{"compound": "rhombohedral rhodium(III) fluoride (RhF3)", "space_group": "No. 167", "system": "(11-20) face, thickness t = 9.8 Å", "method": "PBEsol", "remark": "doubtful: the gap is so narrow that the bands may be crossed or inverted", "theoretical minimum direct band gap [eV]": 0.115}
{"compound": "monoclinic HfZrSe2Te2", "space_group": "No. 6", "system": "freestanding sheet, thickness of 2 layers", "method": "LDA", "near-Fermi-level density of states (DOS, window half-width ≈ 0.2 eV) [states/eV per atom]": 0.220}
{"compound": "rhombohedral VTaC2 (11-20)", "space_group": "No. 166", "system": "thickness t = 9.2 Å", "method": "PBE", "near-Fermi-level density of states (DOS, window half-width ≈ 0.2 eV) [states/eV per atom]": 0.472}
{"compound": "orthorhombic barium monosilicide (BaSi)", "space_group": "No. 63", "method": "SCAN", "near-Fermi-level density of states (DOS, window half-width ≈ 0.2 eV) [states/eV per atom]": 0.249}
{"compound": "FeB-type TiSi", "space_group": "Pnma", "system": "(010) surface, 7.2 Å film", "method": "PBE", "near-Fermi-level density of states (DOS, window half-width ≈ 0.2 eV) [states/eV per atom]": 0.661}
{"compound": "Sc3GaAl4N8", "space_group": "R-3m", "method": "PET-OMat-S (machine-learned potential)", "c44 [GPa]": 127.9, "highest zone-center phonon frequency of the computed cell [cm-1]": 681.9, "ΔH_mix relative to ScAlN2 (R-3m) and GaAlN2 (R-3m) [meV atom⁻¹]": 9.477, "Voigt-Reuss-Hill Poisson ratio ν_VRH": 0.234, "longitudinal sound velocity vl (polycrystalline) [km/s]": 9.611, "S-wave velocity of the polycrystalline material [km/s]": 5.666}
{"compound": "monoclinic hafnium germanate (HfGeO4)", "space_group": "No. 11", "experimental value": "HfGeO4 (I41/a): volume 10.34 Å³/atom (diffraction)", "method": "LDA", "V/N [Å3/atom]": 10.9}
{"compound": "LaY3O6", "space_group": "Cm", "system": "(010) surface, 5.5 Å film", "method": "PBEsol", "theoretical band gap [eV]": 2.49}
{"compound": "Pt3Pd3Si2Ge", "space_group": "P-6", "method": "PBE", "remark": "doubtful: it includes the strain energy of another functional's geometry", "ΔH_mix relative to PtPdSi (P-62m) and PtPdGe (P-62m) [meV atom⁻¹]": -12.08}
{"compound": "triclinic Al3GaP3As", "space_group": "No. 1", "method": "PET-OMat-S (machine-learned potential)", "V/N [Å3/atom]": 21.5}
{"compound": "monoclinic YSc4N5 (100)", "space_group": "No. 12", "system": "thickness t = 9.4 Å", "method": "PBE", "theoretical minimum direct band gap [eV]": 0.700}
{"compound": "tetragonal NiCuAl2", "space_group": "No. 123", "method": "PBE", "V/N [Å3/atom]": 12.7}
{"compound": "orthorhombic CoNiSi2", "space_group": "No. 26", "method": "SevenNet-0 (machine-learned potential)", "enthalpy of formation [eV atom⁻¹]": -0.56}
{"compound": "monoclinic lanthanum lutetium oxide (LaLuO3)", "space_group": "No. 11", "method": "PBEsol", "avg. distance from Lu to its 7 NNs [Å]": 2.332}
{"compound": "BiSb7Te3Se3", "space_group": "Cm", "method": "LDA", "V/N [Å3/atom]": 29.2}
{"compound": "monoclinic Cd4SSeTe2", "space_group": "No. 6", "method": "PBEsol", "lattice parameter a [Å]": 7.208, "lattice parameter b [Å]": 4.401, "unit-cell parameter c [Å]": 7.620}
{"compound": "orthorhombic CdZn2S2Se", "space_group": "No. 44", "method": "PBE", "lattice parameter a [Å]": 3.995, "lattice parameter b [Å]": 4.025, "unit-cell parameter c [Å]": 17.26}
{"compound": "trigonal Cd2HgSe3", "space_group": "No. 156", "method": "PBE+D3(BJ)", "theoretical occupied-unoccupied gap [eV]": 0.147}
{"compound": "rhombohedral In2TeSe", "space_group": "No. 160", "system": "freestanding sheet, 1 monolayer", "method": "rev-vdW-DF2", "cleaving energy [J/m^2]": 0.26}
{"compound": "monoclinic PtNiGeSi", "space_group": "No. 4", "method": "PBE", "minimum atomic pair distance r_min [Å]": 2.398}
{"compound": "monoclinic Ga3As2Sb", "space_group": "No. 8", "method": "r2SCAN+rVV10", "theoretical widest gap in the density of states around EF [eV]": 0.463, "theoretical occupied-unoccupied gap [eV]": 0.463}
{"compound": "β-YDS (110)", "space_group": "No. 12", "system": "thickness t = 5.4 Å", "method": "PBEsol", "theoretical band gap [eV]": 3.59}
{"compound": "BiScSTe2", "space_group": "R3m", "system": "neutral S vacancy (6-fold site), 30-atom cell", "method": "r2SCAN+rVV10+SOC", "near-Fermi-level density of states (DOS, window half-width ≈ 0.4 eV) [states/eV per atom]": 0.303}
{"compound": "alpha-cristobalite silicon(IV) oxide (001)", "system": "thickness t = 5.3 Å", "experimental value": "SiO2 (phase not stated): electron affinity 0.9 eV", "method": "PBEsol", "electron affinity χ [eV]": 4.42}
{"compound": "hexagonal TiClF (11-20)", "space_group": "No. 194", "system": "thickness t = 6.1 Å", "method": "r2SCAN", "remark": "doubtful", "ionisation energy [eV]": 4.03}
{"compound": "rhombohedral scandium trichloride (ScCl3)", "space_group": "No. 148", "system": "freestanding sheet, thickness of 2 layers", "method": "PBE+D3(BJ)", "CBM effective mass [m0]": 2.25}
{"compound": "trigonal ZrTa5C6", "space_group": "No. 164", "system": "neutral tantalum-site vacancy (site 1 of 3), supercell of 36 atoms", "method": "PBE", "average nearest-neighbor outward relaxation at the defect site [Å]": 0.035, "maximum host-atom displacement Δr_max [Å]": 0.087}
{"compound": "trigonal AgCuClBr", "space_group": "No. 156", "method": "PBEsol", "directionally averaged hole effective mass (harmonic mean) [m0]": 0.485, "modulus of rigidity (Hill average) [GPa]": 6.67, "modulus of elasticity (Hill average) [GPa]": 19.04, "c11 [GPa]": 48.02, "c12 [GPa]": 35.62}
{"compound": "BaPbSr2Hf4O12", "space_group": "P4/mmm", "method": "SCAN", "remark": "doubtful", "CBM effective mass [m0]": 0.84}
{"compound": "orthorhombic Sr3P4 (010)", "space_group": "No. 43", "system": "thickness t = 8.6 Å", "method": "PBEsol", "surface energy γ [J/m^2]": 0.60}
{"compound": "cubic vanadium(IV) carbide (001)", "system": "thickness t = 18.8 Å", "method": "PBE", "near-Fermi-level density of states (DOS, window half-width ≈ 0.2 eV) [states/eV per atom]": 0.569}
{"compound": "GaAl5N6", "space_group": "Cm", "system": "neutral Ga-on-Al antisite (site 3 of 5), 36-atom cell", "method": "PBE", "average nearest-neighbor outward relaxation at the defect site [Å]": 0.053, "maximum host-atom displacement Δr_max [Å]": 0.060}